At the MACE-MPA-0 (machine-learned potential) level, Ni2CuAl4 (R3m) (remark: without LO-TO splitting) shows a highest Γ-point phonon frequency of 326 cm^-1.

At the GGA-PBEsol level, Mg4SSe3 (Amm2) (+2.4% biaxial strain in the (001) plane) shows a m_e* of 0.20 m_e.

At the SCAN+rVV10 level, Sc3UCo6Ge2 (P3m1) shows a theoretical E_gap of 0.0 eV.

According to EAM (force field), Ti3Ni4 (I4/mmm) (remark: doubtful: it relaxed to a cell whose proportions differ from the given one's by over 8%) has a Hill shear modulus of 39.78 GPa, a VRH Young's modulus of 107.7 GPa, a C11 of 137.2 GPa, a C12 of 119.4 GPa, a C13 of 112.1 GPa and a C33 of 139.8 GPa.

According to vdW-DF-cx, Al3MoC4 (R-3m) (remark: doubtful: it includes the strain energy of another functional's geometry) has an E_form of 0.2 eV per atom.

At the BLYP level, NiIn2O4 (Fd-3m) (spins ferromagnetic) shows a magnetic moment of 0.3 Bohr magnetons per atom.

At the r²SCAN level, AgI3 (R-3m) (pressurized to 3 GPa) shows a volume change of -11.20 %.

At the HSE06 level, WSi2 (Pnma) ((001) biaxial strain, ε = -1.6%) shows a cell volume per atom of 14 Å3/atom. When unstrained WSi2 (I4/mmm) is measured, the volume is 13.48 Å³/atom (diffraction).